We ran PBEsol+D3 on a neutral F interstitial (F_i) in monoclinic AlGa5As5Sb in Pm (vs. pure elements, 24 atoms/cell) (remark: doubtful: it includes the strain energy of another functional's geometry) and found that its ΔE_f is -2.56 eV.
We ran SevenNet-0 (machine-learned potential) on Ru2CoAl3 in P4/nmm and found that its c44 is 68.63 GPa, its Voigt-Reuss-Hill Poisson ratio ν_VRH is 0.358, its longitudinal sound velocity v_l (polycrystalline) is 6.045 km/s, its aggregate shear-wave velocity V_S is 2.843 km/s and its Debye temperature from elastic constants is 405.2 K.
When a Sb-on-Mg substitution (Sb_Mg) in cubic Mg4P6N12S in I-43m (1/8 substitution) is calculated with HSE06, the calculated maximum bandgap in the neighbourhood of the Fermi energy is 1.957 eV, the calculated energy separation between the highest filled and lowest empty states is 0.490 eV, the net spin magnetic moment per cell is 1 μB and the maximum spin magnetic moment on a single atom is 0.519 μB.
When a (100) film of BaMgGa3 (about 14 Å thick) is calculated with HISS, the electronic DOS in a window of about ±0.2 eV centered on the Fermi energy is 0.368 states/eV per atom.
When a (100)-oriented surface of tetragonal Nb-Ni compound Nb8Ni in I4/mmm (d_slab = 19.1 Å) is calculated with HISS, the calculated band gap is 0.00 eV.
When tetragonal In4P2AsSb in P-4m2 is calculated with vdW-DF3-opt2, the calculated energy separation between the highest filled and lowest empty states is 0.000 eV.
We ran r2SCAN on a P-on-S substitution (P_S) (5-fold site) in triclinic CrV2S4 (chromium vanadium sulfide) in P-1 (1/16 substitution) (remark: doubtful: it includes the strain energy of another functional's geometry) and found that its substitution energy E_sub is 0.71 eV.
When MnFe3Al2B4 in Cm is calculated with SevenNet-l3i5 (machine-learned potential), the aggregate shear-wave velocity V_S is 4.023 km/s and the Debye temperature from elastic constants is 640.0 K.
Experiment gives PbTiO3 (P4mm) a volume of 12.66 Å³/atom (90 K, diffraction). When tetragonal lead(II) titanate in P4mm is calculated with PBEsol, the V/N is 12.6 Å³/atom.
We ran PBEsol on Ba3In2O5Te in P4/mmm and found that its V/N is 19.3 Å³/atom.
We ran PBEsol on a (001)-oriented surface of tetragonal ScAgTe2 (scandium silver telluride) in P-421m (d_slab = 4.6 Å) and found that its ionization potential is 5.73 eV.
We ran HSE06 on a (010)-oriented surface of monoclinic FeAs4 (iron arsenide) in C2/m (d_slab = 11.2 Å) and found that its CBM depth below vacuum is 4.73 eV.
We ran r2SCAN+D3(BJ) on a two-dimensional (2D) nanosheet of orthorhombic vanadium(IV) oxyfluoride in Imm2 (2-layer) and found that its magnetization M is 0.25 μB/atom.
When a (100)-oriented surface of monoclinic Mn-Zn compound Mn2Zn5 in C2/c (d_slab = 11.7 Å) is calculated with r2SCAN (remark: not the ground state), the mean nearest-neighbor separation is 2.590 angstrom, the film thickness (nucleus to nucleus) is 10.75 angstrom and the closest atom–atom distance is 2.526 angstrom.
When rhombohedral CuO2Br in R-3m is calculated with OFR2, the calculated band gap is 0.00 eV.
When a neutral In antisite on the Bi site (In_Bi) in cubic Ag-In-Bi compound Ag4InBi in F-43m (vs. pure elements, 24 atoms/cell) is calculated with HSE06 (remark: doubtful: it includes the strain energy of another functional's geometry), the ΔE_f is -0.03 eV.
When monoclinic Ti-Rh-Co-Ir compound Ti3RhCo4Ir4 in P2/m is calculated with r2SCAN (remark: doubtful: two programs disagree under PBEsol), the V/N is 13.4 Å³/atom.
We ran HSE06 on Ce2Fe2O3S2 in I4/mmm (remark: doubtful) and found that its magnetization M is 0.67 μB/atom.
We ran r2SCAN on rhombohedral BiTa3KCs3O12 in R-3m (remark: doubtful: the cell and its end members may not have kept one structure) and found that its ΔE_mix vs. Im-3m K4Ta3BiO12 and Im-3m Cs4Ta3BiO12 is 6.520 meV atom⁻¹.
We ran PBEsol on a B-on-C substitution (B_C) (next to 4 Si) in orthorhombic GeSi2C2Sn in Pmm2 (1/8 substitution) and found that its electronic DOS in a window of about ±0.4 eV centered on the Fermi energy is 0.162 states/eV per atom.
When a Ca-on-Na substitution (Ca_Na) in trigonal NaLiZnO2 (sodium lithium zinc oxide) in P3m1 (1/9 substitution) is calculated with r2SCAN, the calculated maximum bandgap in the neighbourhood of the Fermi energy is 2.255 eV and the calculated energy separation between the highest filled and lowest empty states is 0.000 eV.
We ran r2SCAN on the (110) surface of V3Al in P4/mmm (8.6 Å film) and found that its mean nearest-neighbor separation is 2.503 angstrom, its film thickness (nucleus to nucleus) is 6.773 angstrom and its closest atom–atom distance is 2.406 angstrom.
When a Na-on-Li substitution (Na_Li) in rhombohedral LiSr3NbO6 (lithium strontium niobium oxide) in R-3c (1/4 substitution) is calculated with RS-DDH, the calculated maximum bandgap in the neighbourhood of the Fermi energy is 5.547 eV and the calculated energy separation between the highest filled and lowest empty states is 5.547 eV.
We ran PBEsol on a neutral Cu vacancy (V_Cu) (site 2 of 2) in orthorhombic Ti-Ag-Cu-Al compound Ti4AgCu3Al4 in Amm2 (36-atom supercell) and found that its electronic DOS in a window of about ±0.4 eV centered on the Fermi energy is 0.850 states/eV per atom, its spin polarization near the Fermi level is -2.84 %, its net spin magnetic moment per cell is 10.97 μB and its maximum spin magnetic moment on a single atom is 0.933 μB.
We ran HSE06 on a neutral S vacancy (V_S) in tetragonal Rb4SSe in P4/mmm (48-atom supercell) and found that its calculated energy separation between the highest filled and lowest empty states is 0.847 eV.
We ran PET-OMat-S (machine-learned potential) on a neutral H interstitial (H_i) in tetragonal Zr-In-Al compound Zr3In2Al in P4/mmm (vs. pure elements, 24 atoms/cell) and found that its ΔE_f is -0.12 eV.
When tetragonal BaRuIrAs2 (barium ruthenium iridium arsenide) in I-4m2 is calculated with r2SCAN+SOC (remark: doubtful: it includes the strain energy of another functional's geometry), the enthalpy of formation is -0.81 eV atom⁻¹.
We ran EAM (force field) on monoclinic Co-Pd-Pt-Cu compound CoPdPt2Cu10 in Pm and found that its V/N is 12.3 Å³/atom.
When a neutral Ti vacancy in Zr2TiGe2 in P4/mbm (30-atom cell) is calculated with r2SCAN, the average displacement of first-nearest-neighbor atoms away from the defect site is 0.029 angstrom and the greatest distance moved by any host atom is 0.256 angstrom.
When a (0001) film of Ir4Co (about 11 Å thick ({111} on the underlying cubic axes), with Pt for the outermost Ir) is calculated with HSE06, the electronic DOS in a window of about ±0.2 eV centered on the Fermi energy is 0.628 states/eV per atom, the spin polarization near the Fermi level is 41.07 % and the maximum spin magnetic moment on a single atom is 2.034 μB.
When a neutral C vacancy (V_C) in hexagonal TiMnGaC (titanium manganese gallium carbide) in P-6m2 (vs. pure elements, 32 atoms/cell) is calculated with PBEsol, the ΔE_f is 2.22 eV.
When orthorhombic PdTl2ClBr3 in Amm2 is calculated with PBEsol, the enthalpy of formation is -0.76 eV atom⁻¹.